First-principles data

| compound | space group | system | functional | remark | result | experiment |
|---|---|---|---|---|---|---|
| ordered Hf0.5Ti0.5Si0.5Ge0.5 | Pmm2, #25 | - | PBE | - | longest Hf–neighbour distance in the first coordination sphere 3.191 Å | - |
| GeInS4Sb | I-4m2, #119 | - | PBEsol | - | volume per atom 22 Å3/atom | - |
| barium manganese oxide Ba3Mn10O17 | R-3m, #166 | - | r²SCAN | - | net magnetic moment μ 1.4 μB per atom | - |
| Cu5Mg3S7Se | P3m1, #156 | - | MACE-MPA-0 (machine-learned potential) | without LO-TO splitting | highest Γ-point phonon frequency 347 cm-1 | - |
| ordered Sn0.5Ge2.5N4 | F-43m, #216 | - | vdW-DF-cx | doubtful: it includes the strain energy of another functional's geometry | E_f -0.2 eV atom⁻¹ | - |
| intermetallic HfZr2Ni3 | Amm2, #38 | +3.6% uniaxial strain along [100] | PBE | - | a-axis length 12.65 Å; length of lattice vector b 3.235 Å; unit-cell edge length c 9.808 Å; density 8.885 g cm⁻³; ⟨dNN⟩ 2.684 Å; shortest center-to-vertex distance in the Zr coordination polyhedron 2.706 Å | - |
| MgCd4Se2Te3 | I-4m2 | - | RPBE | - | theoretical VBM–CBM gap 0.8 eV | - |
| magnesium bismuth selenide Mg4Bi2Se | P4/mmm, #123 | - | LDA | - | volume per atom 27 Å3/atom | - |
| KF (potassium fluoride) | Fm-3m, #225 | +3.6% biaxial strain in the (111) plane, other dimensions held | PBE0 | - | theoretical minimum direct energy gap 8.356 eV | unstrained KF (Fm-3m): band gap = 11.0 eV |
| luzonite-type Ga0.75Al0.25As | - | at 6 GPa | HSE06 | - | theoretical VBM–CBM gap 2.0 eV | Ga0.75Al0.25As (alloy, F-43m): band gap = 1.81 eV (film, 300 K, direct, reflectivity) |
| NbMnGe | P-62m | - | MACE-MPA-0 (machine-learned potential) | - | E_f -0.4 eV atom⁻¹ | - |
| rock-salt ScN | Fm-3m | -1.6% uniaxial strain along [110] | PBEsol | - | near-Fermi-level density of states (DOS, window half-width ≈ 0.2 eV) 0.031 states/eV per atom; strain energy per atom 3.914 meV atom⁻¹; uniaxial stress σ (positive in tension) -6.691 GPa | - |
| matlockite (PbFCl) | P4/nmm | at 4 GPa | PBEsol | - | theoretical minimum direct energy gap 3.410 eV | PbFCl (P4/nmm) at ambient pressure: optical gap = 4.59 eV (single crystal, transmission edge) |
| ordered Mg0.5Zn0.5Si2O5 | Amm2, #38 | - | r²SCAN | - | Voigt–Reuss–Hill shear modulus 91.30 GPa; isotropic Young's modulus in the Voigt–Reuss–Hill (VRH) scheme 237.1 GPa; Poisson's ratio (Voigt–Reuss–Hill average) 0.299; longitudinal wave speed cL in a polycrystal 8.978 km s⁻¹; S-wave velocity of the polycrystalline material 4.810 km s⁻¹ | - |
| HfSSe | R3m, #160 | -1.2% uniaxial strain along [1-100] | r2SCAN+D3(BJ) | - | theoretical minimum direct energy gap 1.301 eV | - |
| S4SbV | P-6m2, #187 | - | PBE+D3(BJ) | - | net magnetic moment μ 0.1 μB per atom | - |
| iron nickel oxide FeNiO2 | P4/mmm, #123 | -0.75% biaxial strain in the (001) plane | PBE | - | near-Fermi-level density of states (DOS, window half-width ≈ 0.2 eV) 0.949 states/eV per atom; avg. Fermi velocity vF 1.287 10⁵ m/s; spin polarization around the Fermi energy -93.18 %; maximum site-projected spin moment 3.688 μB | - |
| rubidium gallium hydride RbGaH4 | I-4m2, #119 | +4.5% shear strain between [001] and [110] | PBEsol | - | hole effective mass mh* harmonically averaged over directions 0.943 m₀; strain energy per atom 0.113 meV atom⁻¹; τ_shear 0.061 GPa | - |
| ordered SrZr0.5Hf0.5O3 | Pmm2, #25 | - | SCAN | doubtful | hole effective mass mh* harmonically averaged over directions 1.382 m₀ | - |
| copper zinc tin oxide CuZnSn2O6 | R3, #146 | - | PBEsol | - | density 6.765 g cm⁻³; ⟨dNN⟩ 2.038 Å; a-axis length 5.304 Å; unit-cell edge length c 13.97 Å; average Cu-site bond length (6 nearest neighbors) 2.117 Å | - |
| TaNb5N6 | P-6 | - | r²SCAN | - | E_f -1.4 eV atom⁻¹ | - |
| VAlN | P4/nmm | - | PET-MAD-S 1.6 (machine-learned potential) | - | wavenumber of the lowest-lying optical phonon at the Brillouin zone centre (negative if imaginary) 95.05 cm-1 | - |
| SnSi2C3 | P3m1 | - | PET-OMAD-S (machine-learned potential) | doubtful: it includes the strain energy of another functional's geometry | E_f 0.6 eV atom⁻¹ | - |
| NbP2 (niobium diphosphide) | I4/mmm, #139 | - | MACE-MPA-0 (machine-learned potential) | - | Voigt–Reuss–Hill shear modulus 100.1 GPa; isotropic Young's modulus in the Voigt–Reuss–Hill (VRH) scheme 261.3 GPa; second-order elastic constant C11 364.5 GPa; second-order elastic constant C12 184.0 GPa; second-order elastic constant C13 125.2 GPa; second-order elastic constant C33 407.3 GPa | - |
| BC2Hf3 | I4/mmm, #139 | at 16 GPa | PBE | - | a-axis length 3.257 Å; unit-cell edge length c 13.78 Å; density 12.96 g cm⁻³; ⟨dNN⟩ 2.262 Å; shortest center-to-vertex distance in the B coordination polyhedron 2.303 Å; longest B–neighbour distance in the first coordination sphere 2.336 Å | - |
| KCuTiN2 | P-4m2 | - | PET-MAD-S 1.6 (machine-learned potential) | - | second-order elastic constant C11 166.1 GPa; second-order elastic constant C12 81.48 GPa; second-order elastic constant C13 27.89 GPa; second-order elastic constant C33 110.0 GPa; second-order elastic constant C44 -8.11 GPa | - |
| L10 NiPt | P4/mmm, #123 | - | WC | - | net magnetic moment μ 0.5 μB per atom | NiPt (disordered, Fm-3m): saturation moment per atom = 0.25 μB (disordered, vibrating sample magnetometer) |
| 2H-tin(IV) sulfide | - | +2% uniaxial strain along [1-100] | PET-OMAD-S+D3(BJ) (machine-learned potential) | without LO-TO splitting | highest Γ-point phonon frequency 329 cm-1 | unstrained SnS2 (P-3m1): highest zone-centre phonon = 339 cm⁻¹ (single crystal, room-temperature far-infrared reflectivity) |
| zinc-blende ZnS | F-43m | +1% uniaxial strain along [110] | HSE06@PBE | - | theoretical VBM–CBM gap 3.1 eV | unstrained ZnS (sphalerite, F-43m): band gap = 3.6 eV |
| Ca3Mn2O7 | Cmc21 | -1.5% uniaxial strain along [001] | mBJ | - | net magnetic moment μ 0.5 μB per atom | - |
| CSi7 | P-43m, #215 | - | PBE | - | E_f 0.2 eV atom⁻¹ | - |
| HfTiSi2 | Pmc21 | - | PBEsol | - | a-axis length 3.697 Å; length of lattice vector b 5.107 Å; unit-cell edge length c 6.683 Å; density 7.438 g cm⁻³; ⟨dNN⟩ 2.521 Å; shortest center-to-vertex distance in the Hf coordination polyhedron 2.612 Å | - |